According to MACE-MPA-0 (machine-learned potential), FePb2 [P42/mnm] (remark: not the ground state) has a volume of 25.4 Å³ per atom.

According to GGA-PBEsol, Pb$_6$Se$_5$Te [No. 12] has a volume of 29.2 Å³ per atom.

At the rVV10 level, LuBrI$_2$ [No. 11] (-1.5% isotropic strain within the (010) plane) shows a volume of 35.4 Å³ per atom.

At the PET-OMat-S (machine-learned potential) level, ScNbC$_2$ [No. 166] shows a volume of 11.9 Å³ per atom.

At the rVV10 level, Ca$_3$AtI$_5$ [No. 146] shows a volume of 40.6 Å³ per atom.

At the LDA level, Hf3RuGa2 [P4/mmm] shows a volume of 16.9 Å³ per atom.

According to HSE, spinel Ni$_2$GeO$_4$ (+1% isotropic strain within the (001) plane) has a volume of 10.1 Å³ per atom.

At the optB86b-vdW level, Ru$_2$GeZn [No. 123] shows a volume of 13.6 Å³ per atom.

At the N12 level, D022 TaPd3 [I4/mmm] shows a volume of 15.1 Å³ per atom. When it is measured, the volume is 15.01 Å³/atom (diffraction).

According to HISS, Ti3Mo3Ge2Si [P-62m] has a volume of 15.1 Å³ per atom.

According to HSE, Li$_4$HF$_3$ [No. 221] has a volume of 8.1 Å³ per atom.

According to LDA, SrPdGe$_3$ [No. 107] has a volume of 19.8 Å³ per atom.

At the PET-OMat-S (machine-learned potential) level, HfGa$_2$Al [No. 139] shows a volume of 17.3 Å³ per atom.

According to rev-vdW-DF2, RuCu$_2$Al$_3$ [No. 164] has a volume of 13.2 Å³ per atom.

According to LDA, Cu$_2$CaGeTe$_4$ [No. 121] has a volume of 29.1 Å³ per atom.

According to LDA, MgHg3SeSTe2 [Pm] has a volume of 29.6 Å³ per atom.